1. VNi₂Zn₃ intermetallic (P4/mmm): r2SCAN+rVV10 density of states within about 0.2 eV of the Fermi level 0.549 states/eV per atom
2. Zr2MnIr2NiAl2 (Fmm2): GAM formation energy -0.54 eV per atom
3. vanadium aluminum oxide (VAlO₃) (P6₃/mmc), spin spiral with a rotation angle of 90°: DFT (LDA) largest spin moment on one atom 1.816 μB, energy relative to the parallel start -0.592 meV per V atom
4. HfZrS₂Se₂ (Pm): hybrid DFT (HSE06) computed band gap 1.34 eV
5. Cu₂GeSSe₂ (Cmc2₁), +2.25% shear deformation between [100] and [010]: hybrid DFT (HSE06) computed band gap 1.14 eV
6. Co3Ni2 (P-3m1): r2SCAN-L magnetic moment 1.25 μB per atom; vs measured: Co0.6Ni0.4 (alloy, Fm-3m): saturation moment per atom = 1.33 μB
7. CoLi₇ intermetallic (Fm-3m): DFT (PBEsol) (remark: not the ground state) formation energy 0.22 eV per atom
8. ilmenite CdTiO₃ (R-3): DFT (r2SCAN) density 5.805 g/cm³, mean distance to the nearest neighbour 1.958 Å, lattice constant a 5.260 Å, lattice constant c 14.92 Å, shortest distance from Cd to another atom 2.230 Å; vs measured: density = 5.8 g/cm³ (ilmenite), a = 5.26, c = 14.94 Å (E2_2 (ilmenite type))
9. lithium rhodium oxide (Li₄RhO₄) (I4/m): DFT (r2SCAN) (remark: doubtful) hole mass (harmonic mean over directions) 1.303 m_e
10. molybdenum vanadium platinum sulfide (MoVPt₂S₈) (P2): rev-vdW-DF2 density of states within about 0.4 eV of the Fermi level 0.381 states/eV per atom, spin polarisation near the Fermi level -11.96 %, largest spin moment on one atom 0.495 μB
11. SrCo4P3 (P4/mmm): PET-OMat-S (machine-learned potential) elastic constant C44 55.97 GPa, Poisson's ratio (Hill average) 0.244, longitudinal speed of sound in a polycrystal 5.739 km/s, transverse speed of sound in a polycrystal 3.338 km/s, elastic Debye temperature 452.2 K
12. rubidium lithium lead sulfide (RbLiPb₂S₃) (Cm): PET-MAD-S 1.6 (machine-learned potential) (remark: doubtful: it relaxed to a cell whose proportions differ from the given one's by over 8%) formation energy -0.97 eV per atom
13. ordered Sn₀.₃₇₅Ge₀.₆₂₅ (R3m): MACE-MPA-0 (machine-learned potential) volume 27.7 Å³ per atom
14. Ca3SiO (Pnma), -0.75% uniaxial strain along [100]: hybrid DFT (HSE06) lattice constant a 6.605 Å, lattice constant b 9.429 Å, lattice constant c 6.683 Å, density 2.622 g/cm³, mean distance to the nearest neighbour 2.508 Å, shortest distance from Si to its first shell of neighbours 3.099 Å; vs measured: Ca3SiO (Pnma): a = 6.666, b = 9.426, c = 6.676 Å (diffraction, on the paper's own axes)
15. calcium mercury oxide (Ca₃HgO) (Pm-3m): PET-OMat-S (machine-learned potential) shear modulus (Hill average) 26.39 GPa, Young's modulus (Hill average) 67.19 GPa, elastic constant C11 69.64 GPa, elastic constant C12 39.27 GPa, elastic constant C44 38.19 GPa, Poisson's ratio (Hill average) 0.273
16. CdI2-type TiTe₂: vdW-DF3-opt1 elastic constant C13 19.79 GPa, elastic constant C33 50.60 GPa, elastic constant C44 21.32 GPa, Poisson's ratio (Hill average) 0.236
17. Li₇Cu intermetallic (Pmmm): hybrid DFT (HSE06) (remark: doubtful: the k-mesh, or the interpolation on it, may be too coarse) density of states within about 0.2 eV of the Fermi level 0.344 states/eV per atom
18. zirconium sulfide (Zr₅S₄) (I4/m), under biaxial strain of -0.75% in the (001) plane: DFT (r2SCAN) volume 20.4 Å³ per atom
19. cadmium tin zinc oxide (CdSn₂ZnO₄) (Imm2): hybrid DFT (HSE06) computed smallest direct gap 1.561 eV
20. Hf₆InBi intermetallic (Pm-3): PET-MAD-S 1.6 (machine-learned potential) formation energy -0.14 eV per atom
21. aluminum tin selenide (Al₄SnSe₈) (R3m): DFT (r2SCAN) computed smallest direct gap 0.334 eV
22. Ti₂TaNbNi₂Al₁₀ (I4/mmm): hybrid DFT (HSE06) density of states within about 0.4 eV of the Fermi level 0.418 states/eV per atom, spin polarisation near the Fermi level -17.96 %, largest spin moment on one atom 1.076 μB
23. lanthanum zinc platinum oxide (La₂ZnPtO₆) (R-3): hybrid DFT (HSE06) computed band gap 3.51 eV
24. Sr₉Cd₄Bi₉ intermetallic (Pbam): DFT (r2SCAN) longest distance from Cd to its first shell of neighbours 3.791 Å